Computed values

With DFT-HSE06, we obtain for orthorhombic V6B3C (Amm2) a formation energy per atom of -0.84 eV atom⁻¹.
With DFT-PBEsol, we obtain for monoclinic ordered SrNiRuSi0.5Ge1.5 (C2) a v_L (polycrystal) of 4.949 km/s, a polycrystalline transverse sound velocity of 2.933 km/s and an elastic Debye temperature θ_D of 371.1 K.
Calculations on AlGaS2Te (Cc) with DFT-HSE06 yield a formation energy referenced to the I41md phases of Ga2S2Te and Al2S2Te of 0.235 meV per atom.
With PET-MAD-S 1.6 (machine-learned potential), we obtain for tetragonal Y3ZnAl2 (P4/mmm) (remark: without LO-TO splitting) a highest Γ-point phonon frequency of 241 1/cm.
Calculations on hexagonal LaAuSn (P63mc) (+2% biaxial strain parallel to (0001), zero out-of-plane strain) with DFT-r2SCAN yield an average distance from each atom to its closest neighbor of 2.989 Å, a shortest bond length from Sn to its first coordination sphere of 2.878 Å and a distance from tin to the furthest atom in its first coordination sphere of 2.878 Å.
With r²SCAN+SOC, we obtain for L10 FePt (P4/mmm) (+3% uniaxial strain along [100], other dimensions held) a magnetization M of 1.79 μB/atom. In experiments on unstrained FePt (P4/mmm), the net moment is 1.7 μB/atom.
Calculations on orthorhombic ordered Mg0.5Cd0.5Cu2O3 (Pmm2) with MACE-MPA-0 (machine-learned potential) yield a B_0 of 76 GPa.
With DFT (LDA), we obtain for Rb2TlKH4 (Cmmm) a lowest zone-centre optic mode frequency (negative when imaginary) of -297.9 1/cm.
Calculations on rhombohedral MgFeF6 (R-3) (+2.4% biaxial strain parallel to (0001), zero out-of-plane strain) with DFT-r2SCAN yield a calculated E_g of 0.00 eV.
Calculations on tetragonal perovskite SrRuO3 (I4/mcm) (under uniaxial strain of +2% in the [001] direction) with MACE-MPA-0 (machine-learned potential) yield a lowest zone-centre optic mode frequency (negative when imaginary) of -52.45 1/cm.
With LAK, we obtain for tetragonal Ti2MoSi (P42/mmc) a density of electronic states g(E) within roughly 0.2 eV on either side of the Fermi level of 1.194 states/eV per atom.
With optPBE-vdW, we obtain for CrB-type YSi (Cmcm) (under uniaxial strain of -4.5% in the [010] direction) a density of electronic states g(E) within roughly 0.2 eV on either side of the Fermi level of 0.528 states/eV per atom, a mean carrier speed at the Fermi energy of 4.342 10⁵ m/s, an energy relative to the unstrained structure of 29.42 meV per atom and an applied uniaxial stress (σ > 0 for tension) of -9.807 GPa.
Calculations on monoclinic Fr2Li3Br5 (C2/m) with DFT-r2SCAN yield a formation energy per atom of -1.92 eV atom⁻¹.
With DFT-HSE06, we obtain for monoclinic Na2AcYTe2S2 (P2/m) (remark: doubtful) a harmonic mean of the directional hole effective masses of 0.542 m₀.
With DFT-PBEsol, we obtain for monoclinic Sc2ZnSnN4 (Pm) a V/N of 13.8 Å^3/atom.
Calculations on rhombohedral Hf2PdN (R3m) with OFR2 yield a V/N of 14.8 Å^3/atom.
With MS-B86bl, we obtain for tetragonal TaCoIr2 (I-4m2) a density of electronic states g(E) within roughly 0.2 eV on either side of the Fermi level of 0.816 states/eV per atom and a mean carrier speed at the Fermi energy of 2.720 10⁵ m/s.
Calculations on Cs2KCuF6 (Fm-3m) (-2.4% biaxial strain in the (111) plane) with PBEsol+D3(BJ) yield a calculated E_g of 1.07 eV.
With SevenNet-0 (machine-learned potential), we obtain for orthorhombic Ta3Mo (Immm) (remark: without LO-TO splitting) a highest Γ-point phonon frequency of 145 1/cm.
Calculations on hexagonal YVB4 (P6/mmm) with DFT-r2SCAN yield a c-axis resistivity–mean free path product of 33.33 10⁻¹⁶ Ω m².
With MACE-MPA-0 (machine-learned potential), we obtain for In3AlAs3Sb (R3m) an elastic modulus C44 of 18.00 GPa, a VRH Poisson's ratio of 0.318, a H_V (empirical estimate) of 3.129 GPa, a v_L (polycrystal) of 3.930 km/s, a polycrystalline transverse sound velocity of 2.029 km/s and an elastic Debye temperature θ_D of 218.6 K.
With DFT-PBEsol, we obtain for B6P2AsSb3 (P3m1) (remark: without LO-TO splitting) a highest Γ-point phonon frequency of 762 1/cm.
Calculations on Cu10InSn (C2/m) with HSE12s yield a calculated E_g of 0.00 eV.
With BEEF-vdW, we obtain for ScZrZn2 (Amm2) a density of electronic states g(E) within roughly 0.2 eV on either side of the Fermi level of 1.018 states/eV per atom and a mean carrier speed at the Fermi energy of 2.285 10⁵ m/s.
Calculations on B5N4P (I-4) with DFT-r2SCAN yield a lowest zone-centre optic mode frequency (negative when imaginary) of 513.2 1/cm, an orientation-averaged phonon thermal conductivity at room temperature of 173.1 W/(m K), a κ_lat ⊥ c at room temperature of 169.8 W/(m K), a lattice thermal conductivity κ_L along c at room temperature of 179.6 W/(m K) and a Tr(κ_L)/3 at room temperature with zero isotopic mass variance of 198.8 W/(m K).
Calculations on Zr3PdZn2 (P4/mmm) with DFT-r2SCAN yield a V/N of 18.4 Å^3/atom.
With DFT-PBEsol, we obtain for Y2SnSe4 (C2/m) (remark: doubtful) an orientationally averaged electronic relative permittivity ε_r,∞ of 9.796 and a polarization-averaged long-wavelength refractive index of 3.130.
With WC, we obtain for monoclinic ordered Ba0.5Sr0.5LaAu2Sn2 (C2/m) (remark: doubtful: the cell and its end members may not have kept one structure) a formation energy referenced to the P-3m1 phases of BaLaAu2Sn2 and SrLaAu2Sn2 of 4.319 meV per atom.
With PBE0-1/3, we obtain for SrSnWO6 (P312) a calculated E_g of 5.71 eV.
With Tersoff (force field), we obtain for orthorhombic SiC (I212121) (under biaxial strain of -0.5% in the (001) plane) (remark: doubtful: it relaxed to a cell whose proportions differ from the given one's by over 8%) a V/N of 11.1 Å^3/atom. Experimentally, unstrained SiC (R3m) has a volume of 10.35 Å³/atom (diffraction).
With DFT (LDA), we obtain for tetragonal LaTiAlGe2 (I-4m2) a V/N of 19.4 Å^3/atom.
With DFT-r2SCAN, we obtain for monoclinic ordered BeCdZn0.5Hg0.5S3 (Cm) a harmonic mean of the directional hole effective masses of 0.478 m₀, a highest Γ-point phonon frequency of the simulation cell of 604.4 1/cm and a formation energy referenced to the P3m1 phases of BeCdHgS3 and BeCdZnS3 of -0.020 meV per atom.